{"compound": "Ti2Zr2N3", "space_group": "C2/m", "method": "rSCAN", "density of states within about 0.2 eV of the Fermi level [states/eV per atom]": 0.365}
{"compound": "tetragonal FeCeGe₃", "space_group": "I4mm", "system": "uniaxially strained by -1% along [001]", "method": "HSE06 hybrid DFT", "theoretical band gap [eV]": 0.00, "expt.": "unstrained FeCeGe3 (I4mm): band gap 0 eV (a metal, no gap)"}
{"compound": "Sc2AgIn", "space_group": "P4/mmm", "system": "at 1 GPa", "method": "HSE03", "lowest optical phonon at the zone centre (negative if imaginary) [cm⁻¹]": 93.75}
{"compound": "orthorhombic Al₃Fe₂Mn", "space_group": "Cmmm", "method": "PBEsol+SOC", "theoretical band gap [eV]": 0.00}
{"compound": "monoclinic Sn₄PbMgSe₆", "space_group": "P2/m", "method": "DFT (PBEsol)", "lattice constant a [Å]": 7.288, "lattice constant b [Å]": 4.180, "lattice constant c [Å]": 10.18, "density [g/cm³]": 6.317, "mean distance to the nearest neighbour [Å]": 2.893, "β of the conventional cell [°]": 90.32}
{"compound": "trigonal Ga₃AgSc₂", "space_group": "P3m1", "system": "same cell size and shape as Sc₂CuGa₃", "method": "r2SCAN meta-GGA", "mean distance to the nearest neighbour [Å]": 2.599, "mean distance from the Ag site to its 10 nearest neighbours [Å]": 2.786}
{"compound": "tetragonal Ir₃TaTi₄", "space_group": "I4/mmm", "method": "HSE06 hybrid DFT", "theoretical band gap [eV]": 0.00}
{"compound": "orthorhombic TiNbC₂", "space_group": "Pmmn", "method": "HSE06 hybrid DFT", "elastic Debye temperature [K]": 876.5}
{"compound": "orthorhombic CuGeO₃", "method": "HSE06 hybrid DFT", "remark": "not the ground state", "largest spin moment on one atom [μB]": 0.775}
{"compound": "tetragonal ordered Sn₀.₂Si₀.₈C", "space_group": "I-4m2", "method": "GFN1-xTB (tight binding)", "hole mass (harmonic mean over directions) [m_e]": 0.795, "shear modulus (Hill average) [GPa]": 119.7, "Young's modulus (Hill average) [GPa]": 298.4, "elastic constant C11 [GPa]": 409.0, "elastic constant C12 [GPa]": 57.39}
{"compound": "AgCaScF6", "space_group": "P3", "method": "vdW-DF2", "lowest optical phonon at the zone centre (negative if imaginary) [cm⁻¹]": 12.62}
{"compound": "cubic SnIrTiLi", "space_group": "F-43m", "method": "DFT (PBEsol)", "theoretical smallest direct gap [eV]": 1.540}
{"compound": "monoclinic Ge₂O₃", "space_group": "P2₁/c", "method": "HSE06 hybrid DFT", "theoretical band gap [eV]": 2.97}
{"compound": "tetragonal In₂PBi", "space_group": "I-42d", "method": "DFT (PBEsol)", "volume [Å³ per atom]": 30.9}
{"compound": "orthorhombic Sn₄VTa₃", "space_group": "Amm2", "method": "PET-OMat-S (machine-learned potential)", "formation energy [eV per atom]": 0.06}
{"compound": "trigonal CdAgLaSb₂", "space_group": "P3m1", "method": "vdW-DF-cx", "remark": "doubtful: it includes the strain energy of another functional's geometry", "formation energy [eV per atom]": -0.51}
{"compound": "trigonal Bi₂BaO₆", "space_group": "P-31m", "method": "mBJ", "mean electron effective mass [electron masses]": 0.68}
{"compound": "Hf4SiGe3", "space_group": "Pm", "method": "r2SCAN meta-GGA", "volume [Å³ per atom]": 17.8}
{"compound": "La2GaSbTe6", "space_group": "Cm", "method": "r²SCAN+D3(BJ)", "density [g/cm³]": 5.577, "mean distance to the nearest neighbour [Å]": 2.893, "lattice constant a [Å]": 21.79, "lattice constant b [Å]": 4.395, "lattice constant c [Å]": 7.728, "β of the conventional cell [°]": 96.62}
{"compound": "tetragonal PbHgCuAgSe₄", "space_group": "I-4", "method": "r2SCAN meta-GGA", "volume [Å³ per atom]": 27.2}
{"compound": "Zn3CdSSe2Te", "space_group": "P1", "system": "+0.8% uniaxial strain along [001]", "method": "r2SCAN meta-GGA", "energy relative to the unstrained cell [meV/atom]": 0.337, "uniaxial stress, positive in tension [GPa]": 0.548}
{"compound": "tetragonal GaYGe₂", "space_group": "P4/mmm", "method": "DFT-LDA", "remark": "without LO-TO splitting", "highest zone-center phonon frequency [cm⁻¹]": 213}
{"compound": "tetragonal Be₄CdSSe₄", "space_group": "I-4m2", "method": "PET-MAD-S 1.6 (machine-learned potential)", "volume [Å³ per atom]": 18.5}
{"compound": "monoclinic NiZn₅O₆", "space_group": "C2/m", "system": "+4.5% [100]/[010] shear strain", "method": "OFR2", "largest spin moment on one atom [μB]": 1.561}